Computed values

Q: What does AM05 give for Ta2O5 (Cmmm)?
A: The computed band gap is 2.08 eV.
As measured, Ta2O5 (Amm2) has a band gap of 4.0 eV (powder, diffuse reflectance).

Q: What does PBEsol give for an isolated sheet of Sb₂SeTe₂ (in-plane strain: +1.5%, biaxial) (remark: doubtful)?
A: The ionization energy is 5.57 eV.

Task: estimate the HSE06@PBE result for Si₂GeO₆ (#21) (under biaxial strain of +1% in the (010) plane).
Answer: computed smallest direct gap 6.662 eV

Q: What does PET-MAD-S 1.6 (machine-learned potential) give for GaIn₂Sb₂As (#44)?
A: The formation energy is -0.25 eV/atom.

Task: estimate the PBEsol result for ordered AlSb₀.₂₅As₀.₇₅ (#215).
Answer: computed band gap 0.63 eV

Q: What does PBE give for orthorhombic MnCu₂GeS₄ (shear strain of +1.5% between the [001] and [100] directions)?
A: The largest spin moment on one atom is 4.151 μB, the energy relative to the unstrained cell is 0.312 meV/atom and the shear stress is 0.346 GPa.
Measurements on unstrained MnCu2GeS4 (Pmn21) find an ordered moment of 4.3 μB (for Mn, neutron diffraction).

Q: What does PBEsol give for La2GeSiO7 (Cm)?
A: The static dielectric constant is 11.9.

Task: estimate the PBE+D3(BJ) result for 1T-PtSe2 (P-3m1) (-3% uniaxial strain along [1-100], other dimensions held).
Answer: density of states within about 0.2 eV of the Fermi level 0.250 states/eV per atom, energy relative to the unstrained cell 11.32 meV/atom and uniaxial stress, positive in tension -6.249 GPa

Q: What does SevenNet-l3i5+D3(BJ) (machine-learned potential) give for ordered Sc₀.₅Al₀.₅N (#156) (+0.75% uniaxial deformation along [0001])?
A: The energy relative to the unstrained cell is 0.262 meV/atom and the uniaxial stress, positive in tension is 0.931 GPa.

Q: What does rev-vdW-DF2 give for PtNbSe₄ (#10)?
A: The density of states within about 0.2 eV of the Fermi level is 0.563 states/eV per atom.

Task: estimate the rSCAN result for HgS (#186).
Answer: volume 26.2 Å³/atom
In experiments on HgS (F-43m), the volume is 25.05 Å³/atom (diffraction).

Q: What does PBEsol give for ordered InP₀.₆As₀.₄ (#160) (+1.5% uniaxial deformation along [0001])?
A: The volume is 26.7 Å³/atom.

Task: estimate the PBE0@PBE result for Li6NbAsO8 (P2) (+3% uniaxial strain along [010]).
Answer: computed smallest direct gap 6.065 eV

Q: What does PBE give for ScGe₂SbTe₅ (#156)?
A: The computed band gap is 0.41 eV.

Q: What does LDA give for elpasolite Cs2LiYCl6 (Fm-3m) (at 3 GPa) (remark: without LO-TO splitting)?
A: The highest zone-center phonon frequency is 327 cm-1.

Task: estimate the HSE06 result for rocksalt BaS (-1% uniaxial deformation along [001]).
Answer: computed smallest direct gap 3.256 eV
Experimentally, unstrained BaS (NaCl structure, Fm-3m) has a smallest direct gap of 3.94 eV (2 K, at X).

Q: What does PBE give for Ti2CO (R-3m)?
A: The density is 5.078 g/cm³, the mean distance to the nearest neighbour is 2.131 Å, the lattice constant a is 3.037 Å, the lattice constant c is 15.20 Å and the mean distance from the Ti site to its 6 nearest neighbours is 2.165 Å.

Task: estimate the GLLB-SC result for TiZr₂HfO₈ (#6) (under biaxial strain of -2.25% in the (100) plane) (remark: doubtful).
Answer: mean electron effective mass 5.62 m_e

Q: What does PBE give for ZnBa₂S₃ (#62) (under biaxial strain of -0.5% in the (001) plane)?
A: The longest distance from Zn to its first shell of neighbours is 2.475 Å and the strain normal to the (001) plane is 0.380 %.

Task: estimate the PBE result for a sheet of PdTaNbS6.
Answer: lattice constant a 3.282 Å, lattice constant b 18.28 Å, mean distance to the nearest neighbour 2.413 Å, height between the outermost atoms 3.650 Å, shortest distance from S to its first shell of neighbours 2.345 Å and longest distance from S to its first shell of neighbours 2.626 Å

Task: estimate the PBEsol result for Zr3Mo2WN6 (P3m1).
Answer: density 9.329 g/cm³, mean distance to the nearest neighbour 2.204 Å, lattice constant a 2.945 Å, lattice constant c 17.38 Å and mean distance from the W site to its 6 nearest neighbours 2.175 Å

Task: estimate the r2SCAN result for ordered Ta₀.₂₅Nb₀.₇₅N (#166) (under 4.5 GPa pressure).
Answer: density of states within about 0.2 eV of the Fermi level 0.429 states/eV per atom

Q: What does r2SCAN give for MnMgSi₂O₆ (#15)?
A: The largest spin moment on one atom is 4.570 μB.

Q: What does PBE give for Bi₄PO₄Cl (#12)?
A: The shortest distance from Bi to its first shell of neighbours is 2.213 Å and the longest distance from Bi to its first shell of neighbours is 2.461 Å.